Calculated properties

TiBr2Cl (No. 40) / r2SCAN+rVV10 / lattice parameter a: 5.816 angstrom / lattice constant b: 6.544 angstrom / unit cell dimension c: 11.17 angstrom / crystal density: 3.797 g cm⁻³ / mean NN distance: 2.483 angstrom
Ta8Nb2MoW (I4/mmm) / r²SCAN / lattice parameter a: 4.633 angstrom / unit cell dimension c: 19.73 angstrom / crystal density: 15.00 g cm⁻³ / mean NN distance: 2.814 angstrom
Ni2Co2Fe3Mn (No. 38), under 15 GPa / PBEsol / lattice parameter a: 2.400 angstrom / lattice constant b: 9.600 angstrom / unit cell dimension c: 6.850 angstrom / crystal density: 9.633 g cm⁻³ / mean NN distance: 2.372 angstrom
Fe2PtNiN (P4/mmm) / PBEsol / lattice parameter a: 3.795 angstrom / unit cell dimension c: 3.783 angstrom / crystal density: 11.57 g cm⁻³ / mean NN distance: 2.051 angstrom / shortest N–neighbor distance in the first coordination shell: 1.892 angstrom / distance from nitrogen to the furthest atom in its first coordination sphere: 1.897 angstrom
Al4CuIr2 (No. 166), (0001)-plane biaxial strain: +1% / r²SCAN / lattice parameter a: 4.254 angstrom / unit cell dimension c: 19.83 angstrom / crystal density: 8.911 g cm⁻³ / mean NN distance: 2.509 angstrom / shortest Ir–neighbor distance in the first coordination shell: 2.496 angstrom / distance from iridium to the furthest atom in its first coordination sphere: 2.895 angstrom
Ga2Ir3Sr (No. 191) / r²SCAN / lattice parameter a: 5.612 angstrom / unit cell dimension c: 3.906 angstrom / crystal density: 12.53 g cm⁻³ / mean NN distance: 2.655 angstrom
Cr2MoC (No. 63) / r²SCAN / lattice parameter a: 2.930 angstrom / lattice constant b: 8.532 angstrom / unit cell dimension c: 6.707 angstrom / crystal density: 8.398 g cm⁻³ / mean NN distance: 2.130 angstrom / shortest Mo–neighbor distance in the first coordination shell: 2.286 angstrom
RhOsLa2Si4 (No. 38) / r²SCAN / lattice parameter a: 4.132 angstrom / lattice constant b: 4.278 angstrom / unit cell dimension c: 17.27 angstrom / crystal density: 7.433 g cm⁻³ / mean NN distance: 2.586 angstrom / shortest Os–neighbor distance in the first coordination shell: 2.371 angstrom
MnTiTe4 (No. 12), under 6 GPa / r2SCAN+rVV10 / lattice parameter a: 13.62 angstrom / lattice constant b: 3.734 angstrom / unit cell dimension c: 6.383 angstrom / crystal density: 7.080 g cm⁻³ / mean NN distance: 2.680 angstrom / shortest Ti–neighbor distance in the first coordination shell: 2.706 angstrom
AlSc3O (No. 221) / PBEsol / lattice parameter a: 4.342 angstrom / crystal density: 3.608 g cm⁻³ / mean NN distance: 2.351 angstrom
YSi2 (P6/mmm), +1% uniaxial strain along [0001] / r²SCAN / lattice parameter a: 4.071 angstrom / unit cell dimension c: 4.022 angstrom / crystal density: 4.173 g cm⁻³ / mean NN distance: 2.598 angstrom / shortest Y–neighbor distance in the first coordination shell: 3.093 angstrom / distance from yttrium to the furthest atom in its first coordination sphere: 3.093 angstrom; vs observed: unstrained YSi2 (AlB2 type, P6/mmm): a = 3.85, c = 4.14 Å; unstrained YSi2 (hexagonal, P6/mmm): density = 4.265 g/cm³ (X-ray)
Zr5Ge3 (No. 193), under 3 GPa / r²SCAN / lattice parameter a: 8.023 angstrom / unit cell dimension c: 5.570 angstrom / crystal density: 7.209 g cm⁻³ / mean NN distance: 2.751 angstrom / shortest Zr–neighbor distance in the first coordination shell: 2.739 angstrom / distance from zirconium to the furthest atom in its first coordination sphere: 3.522 angstrom; vs observed: Zr5Ge3 (D8_8, P63/mcm) at ambient pressure: a = 7.99, c = 5.59 Å; Zr5Ge3 (Mn5Si3 type, P63/mcm) at ambient pressure: density = 7.29 g/cm³ (x-ray density)
NiRh6V5 (No. 71), uniaxial strain ε = -3% along [100] / r²SCAN / lattice parameter a: 3.740 angstrom / lattice constant b: 7.234 angstrom / unit cell dimension c: 11.60 angstrom / crystal density: 9.848 g cm⁻³ / mean NN distance: 2.575 angstrom / shortest Ni–neighbor distance in the first coordination shell: 2.568 angstrom
C8H32B6CrO2 (P21/c), at 3 GPa / r2SCAN+rVV10 (remark: not the ground state) / lattice parameter a: 8.559 angstrom / lattice constant b: 8.046 angstrom / unit cell dimension c: 11.89 angstrom / mean NN distance: 1.176 angstrom / distance from chromium to the furthest atom in its first coordination sphere: 1.963 angstrom / volumetric strain: -12.61 %; vs observed: C8H32B6CrO2 (P21/c): a = 9.224, b = 8.725 Å (single crystal, 193 K, single-crystal X-ray diffraction, on the paper's own axes)
Al2RuTi (No. 216), (111)-plane biaxial strain: +0.75% / HSE06 / lattice parameter a: 6.113 angstrom / crystal density: 5.901 g cm⁻³ / mean NN distance: 2.623 angstrom / shortest Ti–neighbor distance in the first coordination shell: 2.618 angstrom / distance from titanium to the furthest atom in its first coordination sphere: 2.656 angstrom / ε_zz (z normal to the (111) plane): -0.388 %
AgZnTe2 (I-42d), -1.5% uniaxial strain along [110] / r²SCAN / lattice parameter a: 6.229 angstrom / unit cell dimension c: 12.22 angstrom / crystal density: 6.002 g cm⁻³ / mean NN distance: 2.654 angstrom / shortest Te–neighbor distance in the first coordination shell: 2.628 angstrom / distance from tellurium to the furthest atom in its first coordination sphere: 2.734 angstrom